Computed values

Crystal	Symmetry	System	Theory	Calculated band-gap energy [eV]	experiment
CoAl7	P2/m	same cell size and shape as AgAl7	PBEsol	0.00	-
RbHS	P2_1/m	-	r²SCAN+D4	3.71	-
ordered AlSBr0.5I0.5	Pmm2	-	r²SCAN+D3(BJ)	2.17	-
Mg2STe	P3m1	at 2 GPa	HSE06	2.45	-
Na4Zn	I4/mmm	-	r2SCAN	0.00	-
Nb3SeTe8	C2/m	+1.12% shear strain between [100] and [010]	HSE06+D3(BJ)	0.00	-
NbWAsP	Imm2	-	HSE06	0.00	-
MoN	P6_3/mmc	ε_[0001] = +0.5%, uniaxial	r2SCAN	0.00	unstrained MoN (P63mc): band gap 0 eV (a metal, no gap)